DFT results

| Formula | Symmetry | System | Method | Remark | B0 [GPa] | lab value |
|---|---|---|---|---|---|---|
| Ca3ZnO4 | #166 | - | MACE-MPA-0 (machine-learned potential) | - | 117 | - |
| FeCo2Ni | #123 | - | LDA | doubtful | 230 | - |
| Be3Zn3SSe5 | #156 | - | PET-OMAD-S (machine-learned potential) | - | 71 | - |
| ordered In0.75Ga0.25N | #156 | - | SevenNet-l3i5 (machine-learned potential) | - | 133 | - |
| GaAlNP | P3m1 | - | PBEsol | - | 110 | - |
| zinc-blende GaP | #216 | - | PBE | - | 77 | bulk modulus = 88.7 GPa (zincblende) |
| CoPdTe4 | P2/m | - | PET-OMat-S (machine-learned potential) | - | 45 | - |
| ordered Sn0.125Si0.875 | #115 | - | PET-OMat-S (machine-learned potential) | - | 77 | - |
| WMnO4 | #65 | - | SevenNet-l3i5 (machine-learned potential) | - | 130 | WMnO4 (P2/c): bulk modulus = 131 GPa (single crystal, high-pressure single-crystal diffraction of Macavei and Schulz) |
| ZrTiCo2Sb2 | #115 | - | PET-OMat-S+D3(BJ) (machine-learned potential) | - | 147 | - |
| Te2MoO9 | #65 | - | SevenNet-l3i5 (machine-learned potential) | - | 133 | - |
| Ta4FeTe4Se4 | #216 | - | MACE-MPA-0 (machine-learned potential) | not the ground state | 69 | - |
| Zr2CoCu | Pm | - | EAM (force field) | doubtful: it relaxed to a cell whose proportions differ from the given one's by over 8% | 123 | - |
| hcp In | P63/mmc | started as hcp | LDA | - | 49 | In (I4/mmm): bulk modulus = 41.8 GPa (synchrotron powder X-ray diffraction to 56 GPa) |
| SrAl2SnO6 | #123 | - | rigid-ion Morse (force field) | - | 196 | - |
| Sc5InN6 | #123 | - | PET-MAD-S 1.6 (machine-learned potential) | - | 195 | - |